DFT results

Within PBEsol, monoclinic HgSn₃SbAs [P2₁/m] is found to have a cell volume per atom of 26.1 Å³/atom.
Within PBEsol, monoclinic Mg₂ZnCd₂HgTe₆ [Cm] is found to have a cell volume per atom of 32.9 Å³/atom.
monoclinic NbW₃S₇Se [Cm] was studied in r2SCAN+D3(BJ), where its cell volume per atom equals 18.5 Å³/atom.
Within PBEsol, Au3Ag3In2 [Pmmm] is found to have a cell volume per atom of 17.8 Å³/atom.
Within PET-OMAD-S (machine-learned potential), monoclinic Zn₄Ga [C2/m] is found to have a cell volume per atom of 14.9 Å³/atom.
Within PBEsol, rocksalt TmSb is found to have a cell volume per atom of 28.7 Å³/atom. Measurements on it find a volume of 28.14 Å³/atom (diffraction).
Within PET-OMat-S (machine-learned potential), tetragonal Y₄Ir₃Au [P4/mmm] is found to have a cell volume per atom of 20.9 Å³/atom.
Within PET-MAD-S 1.6 (machine-learned potential), monoclinic K₂CN₂ [C2/m] is found to have a cell volume per atom of 17.9 Å³/atom.
Within r2SCAN, orthorhombic Sr₂Pt₂SiGe₅ [Amm2] is found to have a cell volume per atom of 20.2 Å³/atom.
Within HSE06, YWN3 [C2/m] is found to have a cell volume per atom of 14.3 Å³/atom.
Within SevenNet-0 (machine-learned potential), tetragonal ZrSnSiGeO₈ [I4̄m2] is found to have a cell volume per atom of 11.7 Å³/atom.
Within HSEsol, orthorhombic Y₄BSe₂S [Cmmm] is found to have a cell volume per atom of 21.7 Å³/atom.
Within MACE-MPA-0 (machine-learned potential), rhombohedral Ti₆Zn₇ [R3̄m] is found to have a cell volume per atom of 15.5 Å³/atom.
rhombohedral BeZn₃S₂Se₂ [R3m] was studied in r2SCAN, where its cell volume per atom equals 19.8 Å³/atom.
orthorhombic Ag₃AsSe₄ [Pmn2₁] was studied in PET-MAD-S 1.6 (machine-learned potential), where its cell volume per atom equals 25.2 Å³/atom.
Within rev-vdW-DF2, rhombohedral HfSnTaSe₆ [R3] is found to have a cell volume per atom of 25.1 Å³/atom.
Within HSE06, hexagonal Sc₂Co₃In [P6₃/mmc] (remark: doubtful: it relaxed to a cell whose proportions differ from the given one's by over 8%) is found to have a cell volume per atom of 16.9 Å³/atom.
orthorhombic Mo₃WRu₁₀Cu₂ [Imm2] was studied in r2SCAN, where its cell volume per atom equals 13.8 Å³/atom.
tetragonal Fe₅Ir [P4/mmm] was studied in r2SCAN+rVV10, where its cell volume per atom equals 12.2 Å³/atom.
Within PET-OMat-S (machine-learned potential), tetragonal AgCuAsO₄ [I4̄] is found to have a cell volume per atom of 14.2 Å³/atom.
tetragonal Cu₂ZnHfS₄ [P4̄2m] was studied in r2SCAN, where its cell volume per atom equals 19.8 Å³/atom.
Within PET-MAD-S 1.6+D3(BJ) (machine-learned potential), monoclinic ScIn₂AlGaN₅ [Cm] is found to have a cell volume per atom of 13.2 Å³/atom.
orthorhombic Mn₂Al₅Ga [Pnnm] was studied in MACE-MPA-0 (machine-learned potential), where its cell volume per atom equals 16.1 Å³/atom.
monoclinic WAlO₄ [C2/m] was studied in PBEsol, where its cell volume per atom equals 9.9 Å³/atom. As measured, it has a volume of 9.78 Å³/atom (diffraction).
Within PBEsol, rhombohedral Ba₂SrV₂O₈ [R3̄m] is found to have a cell volume per atom of 15.1 Å³/atom.
Within PBEsol, monoclinic VRuRh₄ [P2/m] is found to have a cell volume per atom of 13.3 Å³/atom.
monoclinic SrPb₂B₃P₃O₁₅ [C2] was studied in HSE06, where its cell volume per atom equals 11.9 Å³/atom.
tetragonal Y₂Sb₄O₈BrCl [I4/mmm] was studied in r2SCAN, where its cell volume per atom equals 15.9 Å³/atom.
Within PBEsol, Sn3SiO8 [P3m1] is found to have a cell volume per atom of 25.3 Å³/atom.
Within r2SCAN, rhombohedral La₂ScAlO₆ [R3̄] is found to have a cell volume per atom of 12.1 Å³/atom.
Within PET-OMat-S (machine-learned potential), RuZn2Si [P63/mmc] is found to have a cell volume per atom of 15.0 Å³/atom.
monoclinic Sr₃CaZn₄O₈ [Pm] was studied in r2SCAN, where its cell volume per atom equals 13.4 Å³/atom.